First-principles data

Task: estimate the B3LYP result for tetragonal MgH₂.
Answer: calculated band gap 5.47 eV

Q: What does PBE give for half-Heusler NiTiGe?
A: The formation energy is -0.69 eV/atom.

Q: What does LDA give for wurtzite BP (at 3 gigapascals) (remark: without LO-TO splitting)?
A: The highest zone-center phonon frequency is 832 cm-1.
Experiment gives BP (zinc blende, F-43m) at ambient pressure a highest zone-centre phonon of 794 cm⁻¹ (300 K, Raman scattering).

Task: estimate the HSE06@PBE result for Al₂AsP (P4̄m2, no. 115) (SL with (m, n) = (1, 1)).
Answer: calculated band gap 1.92 eV

Q: What does HSE06@PBE give for LiSrP (P6₃/mmc, no. 194)?
A: The calculated band gap is 2.09 eV.

Q: What does PBEsol give for CdTe ((001) in-plane biaxial strain of -0.5%)?
A: The hole mass (harmonic mean over directions) is 0.133 m_e, the shear modulus (Hill average) is 14.03 GPa, the Young's modulus (Hill average) is 37.91 GPa, the energy relative to the unstrained cell is 0.234 meV/atom and the mean in-plane stress, positive in tension is -0.198 GPa.
When unstrained CdTe (F-43m) is measured, the hole mass is 0.63 m_e, the shear modulus is 14.2 GPa and the Young's modulus is 36.5 GPa (polycrystal, 298 K, hot-pressed).

Q: What does PBEsol give for InB3N4 (P-43m) (remark: without LO-TO splitting)?
A: The highest zone-center phonon frequency is 996 cm-1.

Task: estimate the PBEsol on HSE06 bands+SOC result for PtZrGe (F4̄3m, no. 216).
Answer: electron mobility at 300 K (mean over directions) 65.37 cm²/(V s), electron mobility at 300 K (along the stress) 65.37 cm²/(V s), electron mobility at 300 K (across the stress, on average) 65.37 cm²/(V s), hole mobility at 300 K (mean over directions) 179.0 cm²/(V s), hole mobility at 300 K (along the stress) 179.0 cm²/(V s) and hole mobility at 300 K (across the stress, on average) 179.0 cm²/(V s)

Q: What does MACE-MPA-0 (machine-learned potential) give for Nb₂TiN₃ (P6̄m2, no. 187)?
A: The volume is 10.6 Å³/atom.

Task: estimate the PBE result for rock-salt NaBr (Fm3̄m, no. 225).
Answer: bulk modulus 19 GPa
Experiment gives it a bulk modulus of 19.4 GPa (single crystal, 298 K, from single-crystal elastic constants).

Q: What does r2SCAN give for RbO3Br (R3m) (-0.5% biaxial strain in the (0001) plane) (remark: doubtful)?
A: The mean distance to the nearest neighbour is 1.948 Å.

Task: estimate the r2SCAN+rVV10 result for TiSe (P6̄m2, no. 187).
Answer: volume 17.0 Å³/atom
In experiments on TiSe (P63/mmc), the volume is 17.06 Å³/atom (diffraction).

Q: What does PBEsol give for rock-salt CdO (at 6 gigapascals)?
A: The volume is 12.4 Å³/atom.
As measured, CdO (Fm-3m) at ambient pressure has a volume of 12.95 Å³/atom (diffraction).

Task: estimate the PBE result for Sn₃Au (Pm3̄m, no. 221) (remark: doubtful).
Answer: density of states within about 0.2 eV of the Fermi level 0.402 states/eV per atom

Q: What does PET-OMAD-S (machine-learned potential) give for TlCu₂S₂ (I4/mmm, no. 139)?
A: The elastic constant C44 is 16.50 GPa, the Poisson's ratio (Hill average) is 0.324, the longitudinal speed of sound in a polycrystal is 3.204 km/s, the transverse speed of sound in a polycrystal is 1.634 km/s and the elastic Debye temperature is 206.9 K.

Q: What does PBEsol+D3 give for KF (Fm-3m) (+2% biaxial strain in the (001) plane, other dimensions held)?
A: The energy relative to the unstrained cell is 2.741 meV/atom and the mean in-plane stress, positive in tension is 1.486 GPa.